DFT results

formula	symmetry	case	theory	remark	result	observed
GeSi3(11-20) surface	P3m1	7.7 Å layer with hydrogen surface passivation	PBEsol	-	γ (relative to bulk and molecular H2) 0.223 J m-2	-
GeHf2SnSi2N8	Pm	-	PBE	-	cell volume per atom 14 A^3/atom	-
Mo3CrN4(11-20) surface	P-6m2	4.2 Å thick layer	PBEsol	doubtful	mean distance to the closest neighbouring atom 2.003 angstrom; z_max − z_min of the slab's atomic positions 2.729 angstrom; shortest interatomic distance 1.882 angstrom	-
ThSiO4	-	(110) film, about 13 Å thick, with Se for the outermost O	PBEsol	-	mean distance to the closest neighbouring atom 1.850 angstrom; height difference Δz between the highest and lowest atoms 13.50 angstrom; first-neighbor distance from a substitutional site to the film's host atoms 2.234 angstrom	-
In2Te2S	Cm	-	LDA	-	DOS near E_F (about ±0.4 eV) 0.163 states/eV per atom	-
PtS2 (platinum(IV) sulfide)	P-3m1	freestanding sheet, 2 layers thick	HSEsol	-	conduction band minimum below the vacuum level 4.7 eV	-
Ti3SnS8	P-3m1	-	PBE+D3(BJ)	-	cell volume per atom 19 A^3/atom	-
InGaS3(010) surface	Cm	5.7 Å thick layer	PBE	-	calculated E_g^dir 1.314 eV	bulk InGaS3 (P61): band gap 2.73 eV (imaging spectroscopic ellipsometry)